With DFT-PBE, we obtain for Hf4Al2CN [P-3m1, trigonal] a calculated band gap of 0.00 eV.

With DFT-PBE, we obtain for MoWC2 [P3m1, trigonal] a formation energy of 0.39 eV per atom.

Calculations on CaCd2As2 [P-3m1, trigonal] (-1% biaxial strain in the (0001) plane) with DFT-PBE (remark: doubtful: the gap is so narrow that the bands may be inverted) yield a hole mass (harmonic mean over directions) of 0.061 m_e.

With HSE06@PBE, we obtain for In3GaP4 [P-43m, cubic] (-3% biaxial strain in the (001) plane, other dimensions held) a calculated band gap of 1.90 eV. In the lab, In0.75Ga0.25P (P63mc) shows a band gap of 1.6 eV (nanostructure, 10 K, photoluminescence assigned to band-to-band emission).

With HSE03, we obtain for corundum-type diindium trioxide a calculated band gap of 2.71 eV. Measurements on In2O3 (R-3c) find a band gap of 3.0 eV (corundum type, approximate).

Calculations on MnPbO4 [Cmmm, orthorhombic] (on the lattice of MnSnO4) with mBJ yield a largest spin moment on one atom of 2.588 μB.

Calculations on Sr2MgIrO6 [Fm-3m, cubic] with PET-OMat-S (machine-learned potential) (remark: not the ground state) yield a volume of 12.7 Å³ per atom.

With MACE-MPA-0 (machine-learned potential), we obtain for yttrium orthoniobate [Cmmm, orthorhombic] a formation energy of -3.14 eV per atom.

Calculations on Li8HfO6 [R-3, rhombohedral] with HSE06@PBE yield a calculated smallest direct gap of 7.201 eV.

With DFT (LDA), we obtain for ScInGa2O6 [P-3m1] an electron effective mass of 0.30 electron masses.

With DFT-PBE, we obtain for Fe3Co3S8 [R-3m] (+1.5% biaxial strain in the (0001) plane) a magnetic moment of 0.25 μB per atom.

With MACE-MPA-0 (machine-learned potential), we obtain for Ti2NbCN2 [P-3m1] (-1.5% biaxial strain in the (0001) plane) a volume of 10.0 Å³ per atom.

Calculations on HfMo2ReS8 [P3m1, trigonal] (-4.5% uniaxial strain along [0001], other dimensions held) with DFT (LDA) yield a density of states within about 0.4 eV of the Fermi level of 0.292 states/eV per atom and a largest spin moment on one atom of 0.062 μB.

With DFT-HSE06, we obtain for cubic strontium titanium trioxide (-1.5% biaxial strain in the (001) plane) a calculated band gap of 3.19 eV. In the lab, unstrained SrTiO3 (Pm-3m) shows a band gap of 3.2 eV (powder, photoelectrochemical photocurrent spectrum).

With DFT-PBEsol, we obtain for ErNbC2 [R-3m, rhombohedral] a density of states at the Fermi level of 1.759 states/eV per atom, a mean Fermi velocity of 0.957 10⁵ m/s, a spin polarisation near the Fermi level of -89.14 % and a largest spin moment on one atom of 2.735 μB.

Calculations on Ru3IrO8 [C2/m, monoclinic] (+0.75% biaxial strain in the (001) plane) with DFT-r2SCAN yield a density of states within about 0.4 eV of the Fermi level of 0.479 states/eV per atom, an energy relative to the unstrained cell of 1.135 meV/atom and a mean in-plane stress, positive in tension of 2.437 GPa.